Simulation summary

1. LaB6 (Pm-3m), uniaxial [001] strain of +0.75%: optB88-vdW volume 10.4 Å³ per atom [measured: unstrained LaB6 (Pm-3m): volume = 10.26 Å³/atom (diffraction)]